Calculated properties

compound	symmetry	system	theory	remark	calculated electronic band gap [eV]	experiment
Co₂FeAl	No. 225	-1.5% strain applied along the [111] axis	HSE06	-	0.00	-
Na₂ThAu₂Te₄	No. 12	-	r2SCAN50	-	3.24	-
MgAg₂Al₂	No. 12	at 1.5 GPa	LDA	-	0.00	-
Ba₃Sc₄O₉	No. 166	with the lattice vectors of Ba₃Lu₄O₉	HSE06	-	4.63	-
Sr₃As₂	No. 164	with the lattice vectors of Sr₃P₂	HSE03	-	0.84	-
FeNi5	P-62m	-	HSE06	-	0.00	-
TlPS₂Se₂	No. 1	-	N12	-	1.10	-
C₂F₄	No. 14	at 4 GPa	DSH	-	9.92	-
Cr₇Ir	No. 139	-	r2SCAN+rVV10	doubtful	0.00	-
In₄AlAs₃Sb₂	No. 160	(0001)-plane biaxial strain: +0.75%	HSE06	-	0.00	-
MgZn₃Se₃Te	No. 156	(112̄0)-plane biaxial strain: -1%	DD-r2SCANH	-	1.95	-
Ti₆In₂O	No. 225	-	r2SCAN	-	0.17	-
Ir₄Pd₂InGa₅	No. 139	-	HSE06	-	0.00	-
Li₂InAlSeS₃	No. 1	-	M08-HX	-	5.96	-
TaRuGe	No. 187	-	PBEsol+DMFT	-	0.00	-
BiSO	I4/mmm	-	AM05	-	0.36	-
ZrTiW2N2	Amm2	-	optPBE-vdW	-	0.00	-
Cu₄TaNb₃O₁₂	No. 5	-	RS-DDH	-	2.79	-
OsRuP4	P2/m	-	GW (G₀W₀@HSE06)	-	1.31	-
ErSeF	No. 129	with the lattice vectors of ErSF	HSE12s	-	0.00	-
RbTaSI₂Cl₂	No. 5	-	DD-RSH-CAM	-	3.39	-
Au₅Ni	No. 123	with the lattice vectors of Pt₅Ni	HISS	-	0.00	-
CuHg2GaTe3S	Cm	-	HISS+SOC	-	0.87	-
Ga₃Al₂N₅	No. 119	-	r2SCAN	-	2.95	Al0.4Ga0.6N (alloy, wurtzite, P63mc): band gap 4.22 eV (film, 295 K, optical transmission)
LiZrRhSn	No. 216	-	PBEsol	-	1.36	-
MgV₂S₆	No. 12	(001)-plane biaxial strain: +1.5%	LDA	-	0.61	-
KAg2PO3S	Cm	-	M05-2X	-	5.51	-
BaPtZn₂Ga	No. 107	-	r2SCAN+SOC	-	0.00	-
Mg₂Hg₃Te₅	No. 119	-	optB86b-vdW+U	-	0.25	-
Sc₂S₃	No. 15	-	LAK	-	1.61	Sc2S3 (Fddd): band gap 2.78 eV
CaZn2WAs4	I-42m	-	HISS	doubtful	0.22	-
Ta₂Cu₃IrAl₂	No. 99	with the lattice vectors of Ta₂Ru₃IrAl₂	HSE06	-	0.00	-